First-principles data

InGaN2 in Cm, +0.8% uniaxial strain along [100] / DFT (PBE) / V/N 13.9 Å³/atom
trigonal Zr10Al6O in P-31m, (11-20) in-plane biaxial strain of -3.6% / DFT (PBE) / V/N 18.5 Å³/atom
WMoS2Se2 in P3m1, -0.5% biaxial strain in the (0001) plane / GFN1-xTB (tight binding) / V/N 18.0 Å³/atom
monoclinic ordered GeS0.25Se1.75 in Pm / r²SCAN+D3(BJ) / V/N 22.5 Å³/atom
tetragonal BaPdNiAs2 in I-4m2, (110) in-plane biaxial strain of -0.5% / DFT (PBEsol) / V/N 20.4 Å³/atom
tetragonal Na2SnPbI6 in P4/mmm / DFT (PBEsol) / V/N 46.8 Å³/atom
cubic Ir4Ga3Si in Im-3m / DFT (PBEsol) / V/N 13.6 Å³/atom
trigonal CeOTe in P3m1, (11-20) in-plane biaxial strain of -0.8% / DFT (PBE) / V/N 25.2 Å³/atom
CdHgTe2 in P3m1 / SevenNet-l3i5 (machine-learned potential) / V/N 36.8 Å³/atom
trigonal In2GaP2As in P3m1 / LAK / V/N 25.8 Å³/atom
orthorhombic Ca2ZrSnO6 in Amm2 / DFT (PBE) / V/N 14.9 Å³/atom
trigonal ordered AlSe0.75S0.25 in P3m1 / rev-vdW-DF2 / V/N 24.4 Å³/atom
Au2AgIn in P-6m2, at 0.5 GPa / DFT (LDA) / V/N 20.4 Å³/atom
Ru in Im-3m / MACE-MPA-0 (machine-learned potential) / V/N 14.5 Å³/atom; vs observed: Ru (P63/mmc): volume 13.57 Å³/atom (diffraction)
tetragonal Pb4C3Ge in P-4m2 / revPBE+D3(BJ) / V/N 22.0 Å³/atom
trigonal Mo2Nb4C3N3 in P3m1 / MACE-MPA-0 (machine-learned potential) / V/N 10.8 Å³/atom
rhombohedral WTi4C5 in R-3m, (10-10) in-plane biaxial strain of +1% / DFT (PBE) / V/N 10.4 Å³/atom
In3PSb2 in I4/mmm, at 1 GPa / DFT (r2SCAN) / V/N 25.5 Å³/atom
Ta in Im-3m / DFT (r2SCAN) / V/N 18.1 Å³/atom; vs observed: volume 18.06 Å³/atom (diffraction)
Ag8S in F-43m / MACE-MPA-0 (machine-learned potential) / V/N 21.1 Å³/atom
orthorhombic Ti3MoSi8 in C222, (001) in-plane biaxial strain of -0.5% / DFT (PBEsol) / V/N 13.5 Å³/atom
cubic Ca2AuAs in Fm-3m, (110) in-plane biaxial strain of -3% / CHGNet 0.3.0 (machine-learned potential) / V/N 23.8 Å³/atom
orthorhombic TiGe3O8 in Cmmm / DFT (PBE) / V/N 10.2 Å³/atom
tetragonal La2ScAlO6 in P4/mmm / DFT (PBE) / V/N 12.4 Å³/atom